Si5GeN8 [Cc], C substituting for N (site 8 of 8), 1 in 16 / DFT (r2SCAN) / total spin magnetic moment of the cell 0.999 μB / maximum local spin moment 0.394 μB
SnPb2S2Se [P3m1] / DFT (PBE) / bulk modulus B 41 GPa
AlBN2 [R3m], neutral missing N atom (site 1 of 4), 32-atom cell / HSEsol / theoretical largest gap near EF 2.190 eV / theoretical HOMO-LUMO energy gap ΔEHL 0.259 eV / total spin magnetic moment of the cell 0.997 μB / maximum local spin moment 0.112 μB
Nb2OC [Imm2] / DFT (r2SCAN) / volume 11.3 A^3/atom
TiSiC2 [P63mc], neutral C vacancy (next to 3 Si and 1 Ti), 32-atom cell, from the pure elements / DFT (PBEsol) / ΔEf 2.08 eV
Cd2ZnHgSe4 [Pc] / DFT (PBE) / calculated density 5.922 g/cm3 / average distance from each atom to its closest neighbor 2.583 Å / a-axis length 7.458 Å / lattice parameter b 8.630 Å / lattice parameter c 7.444 Å / β angle of the conventional unit cell 109.3 degrees
GaIn3Se2S2 [P3m1], Ga-site Al, under -3% of biaxial strain in the (0001) plane, 1 in 4 / MACE-MPA-0+D3(BJ) (machine-learned potential) / substitution energy -0.20 eV
CrBiS2Br2 [Pmm2], 2D form, 2 layers / rev-vdW-DF2 / electronic density of states near the Fermi level (within about 0.2 eV) 0.240 states/eV per atom / spin polarization ratio near the Fermi energy 99.98 % / maximum local spin moment 2.982 μB
Y2Ge2O7 [C2/m] / MACE-MPA-0 (machine-learned potential) / volume 14.5 A^3/atom [experiment: Y2Ge2O7 (P41212): volume 13.02 Å³/atom (diffraction)]
Y2PCl3 [P4/mmm] / DFT (r2SCAN) (remark: doubtful) / electronic density of states near the Fermi level (within about 0.4 eV) 0.189 states/eV per atom
CdSiSeTe2 [R3m], 2D form, 1 layer / rev-vdW-DF2 (remark: doubtful) / workfunction 4.85 eV
W3Mo2 [C2/m] / DFT (LDA) / electronic density of states near the Fermi level (within about 0.2 eV) 0.551 states/eV per atom